Calculated properties

Crystal, Symmetry, Theory, net magnetic moment μ [μ_B/atom], experimental value
MnPd2Cu5, Pbam, OFR2, 0.00, -
InVO4-V, -, r2SCAN+rVV10, 0.00, -
Bi3InS6, R3m, r2SCAN+rVV10, 0.00, -
Ni5Si, Cmmm, r2SCAN, 0.32, -
AgCrF4, P21/c, r2SCAN, 0.00, -
Sr2CdO2Cl2, C2/m, HSEsol, 0.00, -
NaLu2F7, R-3m, r2SCAN, 0.00, -
Ti3InB, Pm-3m, r2SCAN, 0.00, -
Fe3Rh, P4/mmm, r2SCAN, 2.41, Fe0.75Rh0.25 (alloy): saturation moment per atom = 2.39 μB (0 K)
CdPb7, Fm-3m, r2SCAN, 0.00, -
MnCoB2, Pmc21, r2SCAN, 0.58, "Co0.5Mn0.5B (alloy, Pnma): saturation moment per atom = 0.4245 μB (VSM)"
CuGa3As2Te2, P-4m2, HSEsol, 0.00, -